Calculations on HfMg6O8 [Fm-3m] with r2SCAN meta-GGA yield a volume of 10.5 Å3/atom.

Calculations on KScS2O8 [P-3m1] with r2SCAN meta-GGA yield a volume of 15.0 Å3/atom.

With r2SCAN meta-GGA, we obtain for Sc2AsS [R-3m] a volume of 19.1 Å3/atom.

Calculations on ZrSr4N4 [P-1] with r2SCAN meta-GGA yield a volume of 19.8 Å3/atom.

Calculations on Li3AlN2 [Ia-3] with r2SCAN meta-GGA yield a volume of 8.7 Å3/atom. Experiment gives it a volume of 8.87 Å³/atom (diffraction).

With r2SCAN meta-GGA, we obtain for ZnCu2SiTeSe3 [Cm] a volume of 22.4 Å3/atom.

Calculations on Zn2WO4 [C2/c] with r2SCAN+U yield a volume of 13.4 Å3/atom.

With r2SCAN meta-GGA, we obtain for Pr4NS3Cl3 [P6_3mc] a volume of 24.2 Å3/atom. In experiments on it, the volume is 23.27 Å³/atom (diffraction).

With r2SCAN meta-GGA, we obtain for Mo2ScTlO8 [P-3m1] a volume of 18.1 Å3/atom.

Calculations on WC-type VN [P-6m2] with r2SCAN meta-GGA yield a volume of 8.5 Å3/atom. Experiment gives VN (Fm-3m) a volume of 8.79 Å³/atom (diffraction).

With r2SCAN meta-GGA, we obtain for MnP-type FeAs [Pnma] a volume of 14.0 Å3/atom. In experiments on it, the volume is 13.82 Å³/atom (diffraction).

With r2SCAN meta-GGA, we obtain for InLaO3 [P6_3cm] a volume of 15.7 Å3/atom. In the lab, InLaO3 (Pnma) shows a volume of 13.97 Å³/atom (295 K, diffraction).

With r2SCAN meta-GGA, we obtain for CaC2-III a volume of 16.1 Å3/atom. Experiment gives CaC2 (P-1) a volume of 16.32 Å³/atom (diffraction).

With r2SCAN meta-GGA, we obtain for Li2Rb2GeO4 [P-1] a volume of 15.0 Å3/atom.

With r2SCAN meta-GGA, we obtain for ZrGeO4 [I4_1/amd] a volume of 11.8 Å3/atom. In the lab, ZrGeO4 (I41/a) shows a volume of 10.41 Å³/atom (diffraction).

With r2SCAN+rVV10, we obtain for In2Bi4S9 [P-3c1] a volume of 25.5 Å3/atom.